Computed values

Compound  Space group  Case  measured  Method  Remark  Result
CdAs  P6$_3$/mmc  -  -  GGA-PBE  -  theoretical band gap 0.00 eV
NaSbN2  R-3m  -  -  DFT-LDA  doubtful: it includes the strain energy of another functional's geometry  formation energy -0.14 eV/atom
NaLiMn$_2$Se$_4$  Pm  -  -  GGA-PBE  -  density 3.964 g/cm³; mean distance to the nearest neighbour 2.468 Å; lattice constant a 6.870 Å; lattice constant b 4.031 Å; lattice constant c 6.893 Å; β of the conventional cell 90.18 °
Pt$_4$Se$_7$Te  Cm  under biaxial strain of -1.6% in the (001) plane  -  r²SCAN+D3(BJ)  -  lattice constant a 10.22 Å; lattice constant b 7.426 Å; lattice constant c 8.405 Å; density 9.683 g/cm³; mean distance to the nearest neighbour 2.520 Å; shortest distance from Pt to its first shell of neighbours 2.500 Å
HgZn$_3$S$_4$  P3m1  under +2.25% shear between [1-100] and [11-20]  -  r²SCAN  -  hole mass (harmonic mean over directions) 0.598 m_e; energy relative to the unstrained cell 0.890 meV/atom; shear stress 0.606 GPa
Sn5Si11  Pm  -  -  PET-MAD-S 1.6 (machine-learned potential)  -  formation energy 0.18 eV/atom
Ti$_5$TaC$_6$  C2/m  -  -  DFT-LDA  -  density of states within about 0.4 eV of the Fermi level 0.212 states/eV per atom
Ge$_2$BiSb$_3$Te$_8$  Pm  under biaxial strain of +1% in the (001) plane  -  rev-vdW-DF2  -  longest distance from Ge to its first shell of neighbours 2.889 Å; strain normal to the (001) plane -1.083 %
lead(IV) fluoride  I4/mmm  -  -  PBE0  -  theoretical smallest direct gap 4.864 eV
magnesium diiodide  R-3m  under biaxial strain of -1.5% in the (0001) plane  -  PET-OMat-S+D3(BJ) (machine-learned potential)  -  lowest optical phonon at the zone centre (negative if imaginary) 66.65 cm⁻¹
gold  Im-3m  -  -  GGA-PBE  -  density of states within about 0.2 eV of the Fermi level 0.293 states/eV per atom; mean Fermi velocity 13.72 10⁵ m/s; elastic constant C11 131.4 GPa; elastic constant C12 140.7 GPa; elastic constant C44 54.19 GPa
Sn4C3Ge  P3m1  -  -  rev-vdW-DF2  -  volume 19.0 Å³/atom
Ba$_3$Ti$_2$SnO$_9$  Cmm2  -  -  r²SCAN  -  longest distance from O to its first shell of neighbours 2.075 Å
Sn$_2$PtS$_4$Se$_2$  -  nanosheet, biaxial in-plane strain ε = -1.6%  -  GGA-PBEsol  -  ionization energy 6.02 eV
MgCuO2  P-6m2  P3m1 order with 50% unlike pairs  -  DFT-LDA  -  density of states within about 0.4 eV of the Fermi level 0.406 states/eV per atom; energy relative to the P3m1 order with 25% unlike pairs -113.8 meV/atom
Ga$_2$AlB$_2$N$_5$  Imm2  under biaxial strain of -1.2% in the (001) plane  -  rVV10  without LO-TO splitting  highest zone-center phonon frequency 983 cm-1
SnWS$_2$Te$_2$  P3m1  -  -  GGA-PBEsol  doubtful: it includes the strain energy of another functional's geometry  formation energy -0.25 eV/atom
Cd$_2$HfZrO$_6$  Fm-3m  -  -  SevenNet-l3i5 (machine-learned potential)  -  formation energy -2.17 eV/atom
MgZnGe$_2$O$_6$  R3  -  -  GGA-PBEsol  without LO-TO splitting  highest zone-center phonon frequency 680 cm-1
InAlSb2  R3m  -  -  PET-OMat-S (machine-learned potential)  -  volume 33.2 Å³/atom
rutile germanium(IV) oxide  P4$_2$/mnm  under 5 GPa pressure  GeO2 (P42/mnm) at ambient pressure: C11 = 337.2 GPa (single crystal, ultrasonics), C13 = 187.4 GPa (single crystal, ultrasonics); GeO2 (rutile structure, P42/mnm) at ambient pressure: shear modulus = 150.8 GPa (298 K, isotropic average), C12 = 188.2 GPa (298 K), C33 = 599.4 GPa (298 K); GeO2 (tetragonal, P42/mnm) at ambient pressure: Young's modulus = 378 GPa  rigid-ion Morse (force field)  -  shear modulus (Hill average) 173.0 GPa; Young's modulus (Hill average) 436.7 GPa; elastic constant C11 468.0 GPa; elastic constant C12 213.8 GPa; elastic constant C13 199.7 GPa; elastic constant C33 606.9 GPa
Pb2CdSeTe2  P-3m1  -  -  r²SCAN+SOC  -  formation energy -0.46 eV/atom
sodium plumbite  C2/c  -  -  HSE06@PBE  -  theoretical smallest direct gap 2.949 eV
Mg2SO  P4/mmm  -  -  vdW-DF-C09  -  formation energy -1.98 eV/atom
PbBi  P4/mmm  -  -  DFT-LDA  -  density of states within about 0.2 eV of the Fermi level 0.530 states/eV per atom; mean Fermi velocity 10.94 10⁵ m/s
phosphorus(III) iodide  -  nanosheet  -  PW91  without LO-TO splitting  highest zone-center phonon frequency 309 cm-1
orthorhombic perovskite strontium zirconium trioxide  Pnma  uniaxially strained by -1% along [010]  -  PBE0@PBE  -  theoretical band gap 6.41 eV
magnesium metagermanate  P4mm  -  MgGeO3 (R-3): highest zone-centre phonon = 722 cm⁻¹ (powder, Raman and infrared spectroscopy)  MACE-MPA-0+D3(BJ) (machine-learned potential)  without LO-TO splitting  highest zone-center phonon frequency 729 cm-1
AsTaS$_4$  Cmmm  -  -  GGA-PBEsol  -  formation energy -0.45 eV/atom
BiSbSe$_2$Te  R3m  -  BiSbSe2Te (alloy, R-3m): band gap = 0.26 eV (5 K, onset of infrared transmittance)  GW (G0W0 from PBE)  -  theoretical smallest direct gap 0.572 eV
WMo$_2$N$_3$  P-6m2  -  -  GGA-PBE  doubtful: it includes the strain energy of another functional's geometry  energy relative to the P-3m1 order 2.228 meV/atom
Pb$_2$BiTaO$_6$  Amm2  -  -  rSCAN  -  formation energy -1.90 eV/atom